Computed values

Within PBEsol, Cd2Zn2TeS3 [Cm] is found to have a theoretical minimum direct band gap of 0.315 eV.
ordered SnSe0.8Te0.2 [I4/mmm, tetragonal] was studied in r²SCAN+SOC (remark: doubtful: the gap is so narrow that the bands may be crossed or inverted), where its theoretical minimum direct band gap equals 0.168 eV. Experiment gives SnSe0.8Te0.2 (alloy, Pnma) an optical gap of 0.6 eV (298 K, Te content approximately 20%, near solubility limit).
PdPtTe2O6 [P-1, triclinic] was studied in rVV10, where its hole effective mass (harmonic mean over directions) equals 1.885 m_e, its G_VRH equals 19.37 GPa, its E_Hill equals 50.62 GPa, its highest zone-center phonon frequency of the computed cell equals 631.4 1/cm, its energy of mixing ΔE_mix (reference states: PdTeO3 and PtTeO3, both in space group P21/m) equals -1.649 meV per atom and its VRH Poisson's ratio equals 0.307.
Within LDA, Pd2CuAl3 [P-3m1] is found to have a cell volume per atom of 13.4 Å3/atom.
Within PBEsol, Ni5Pb [R32, rhombohedral] is found to have a cell volume per atom of 12.2 Å3/atom.
Nb2ReZn [P4/mmm] was studied in HSE06, where its theoretical E_gap equals 0.00 eV.
InB5P3Sb3 [P3m1, trigonal] was studied in MACE-MPA-0 (machine-learned potential), where its heat of formation equals 0.13 eV atom⁻¹.
Within r²SCAN, ordered Si0.5Ge0.5 [Pnnm, orthorhombic] is found to have a cell volume per atom of 21.3 Å3/atom.
Within HSE06, theta-MnN [I4/mmm, tetragonal] (under biaxial strain of +1.6% in the (001) plane) is found to have a magnetization M of 0.00 Bohr magnetons per atom.
Within r²SCAN, ordered In0.25Ga0.25Al0.5N [C2/m, monoclinic] (external pressure of 2.5 GPa) is found to have an a of 9.983 Å, a lattice parameter b of 2.989 Å, a lattice parameter c of 5.213 Å, a mass per unit volume of 6.384 g/cm³, a mean nearest-neighbor separation of 2.049 Å and a min. Ga–1NN distance of 2.142 Å.
Within MS-B86bl, KNbO3 [Amm2, orthorhombic] (under biaxial strain of -0.8% in the (010) plane) is found to have an elastic strain energy of 1.747 meV per atom and a mean in-plane stress σ∥ (positive = tensile) of -2.284 GPa.
Sc4PdNi2Cu [R-3m, rhombohedral] (applied [0001]–[1-100] shear of +3%) was studied in PBEsol (remark: without LO-TO splitting), where its top zone-centre optical mode equals 267 1/cm.
Within LDA, WSnSSe3 [Pmn21, orthorhombic] (remark: doubtful: it includes the strain energy of another functional's geometry) is found to have a heat of formation of -0.27 eV atom⁻¹.
Within PBEsol, K3ScCl6 [R-3, rhombohedral] (remark: doubtful) is found to have a hole effective mass (harmonic mean over directions) of 7.102 m_e.
Within BEEF-vdW, ZrCo2Sn [I4/mmm] is found to have a cell volume per atom of 15.7 Å3/atom. Experiment gives ZrCo2Sn (Fm-3m) a volume of 15.13 Å³/atom (diffraction).
Within r²SCAN, Cu2GeS3 [Imm2, orthorhombic] (uniaxially strained by -2.25% along [010], zero transverse strain) (remark: without LO-TO splitting) is found to have a top zone-centre optical mode of 414 1/cm.
Within HSE06, Ta2SiC [P63/mmc, hexagonal] is found to have a lowest zone-center optical phonon frequency (negative if imaginary) of 86.65 1/cm.
Within optB88-vdW, CsPd2H [Fd-3m, cubic] is found to have a bulk modulus B of 59 GPa.
Within PBEsol, MgZn3Hg2S5Se [Cm, monoclinic] is found to have a cell volume per atom of 22.1 Å3/atom.
Sc2InGaN4 [Cmmm] (+3.6% biaxial strain in the (100) plane) was studied in PET-MAD-S 1.6+D3(BJ) (machine-learned potential), where its cell volume per atom equals 11.8 Å3/atom.
Mn2CoIn [F-43m] was studied in r²SCAN (remark: not the ground state), where its cell volume per atom equals 14.7 Å3/atom.
Within PBEsol, Hg4Zn4S7Se [P3m1] is found to have a heat of formation of -0.47 eV atom⁻¹.
Within PET-OMat-S (machine-learned potential), FeGa [Pm-3m, cubic] (remark: without LO-TO splitting) is found to have a top zone-centre optical mode of 251 1/cm.
Within r²SCAN, Ni5Ge [Cmmm, orthorhombic] (with the lattice vectors of Ni5Si) is found to have a mean nearest-neighbor separation of 2.433 Å and an average Ge-site bond length (12 nearest neighbors) of 2.457 Å.